VSSe (space group P3m1, #156) | AM05 | average v<sub>F</sub> 2.983 10⁵ m/s
CoPtPd<sub>2</sub>Si<sub>4</sub> (space group Pm, #6), uniaxial strain ε = +1% along [010] | DFT-PBEsol | DOS within ~0.2 eV of E<sub>F</sub> 0.279 states/eV per atom | strain energy per atom 0.355 meV per atom | applied uniaxial stress (σ > 0 for tension) 0.887 GPa
Cr<sub>3</sub>TlTe<sub>3</sub> (space group P6<sub>3</sub>/m, #176) | SevenNet-l3i5 (machine-learned potential) | lowest q = 0 optical phonon frequency ν<sub>opt</sub> (minus sign if imaginary) 15.17 1/cm
BiSbSe3, sheet | DFT-PBEsol | E<sub>vac</sub> − E<sub>VBM</sub> 5.56 eV
ordered SnS<sub>0.6</sub>Se<sub>1.4</sub> (space group P3m1, #156) | DFT (LDA) | volume 23.7 Å³/atom
CsLuSn<sub>2</sub>O<sub>6</sub> (space group Amm2, #38), P = 1.5 GPa | HSE06@PBE | theoretical direct gap E<sub>g</sub>,dir 3.203 eV
TaWO<sub>4</sub> (space group Cmmm, #65) | revPBE | lowest q = 0 optical phonon frequency ν<sub>opt</sub> (minus sign if imaginary) 120.3 1/cm
osbornite (TiN) | DFT-PBEsol | volume 9.3 Å³/atom; vs measured: volume = 9.51 Å³/atom (diffraction)
C<sub>3</sub>Si<sub>2</sub> (space group R3m, #160), +1.5% biaxial strain parallel to (0001) | GFN1-xTB (tight binding) | electron effective mass 0.62 m_0
ordered Si<sub>0.5</sub>Ge<sub>0.5</sub> (space group Imm2, #44) | LDA (VWN) | theoretical direct gap E<sub>g</sub>,dir 0.285 eV
Sc5GaN6 (space group C2/m) | DFT-PBE (remark: doubtful: the gap is so narrow that the bands may be inverted) | electron effective mass 0.24 m_0
BaPb<sub>2</sub>Sb<sub>2</sub> (space group Cmc2<sub>1</sub>, #36) | PET-OMat-S (machine-learned potential) (remark: without LO-TO splitting) | top zone-centre optical mode 119 1/cm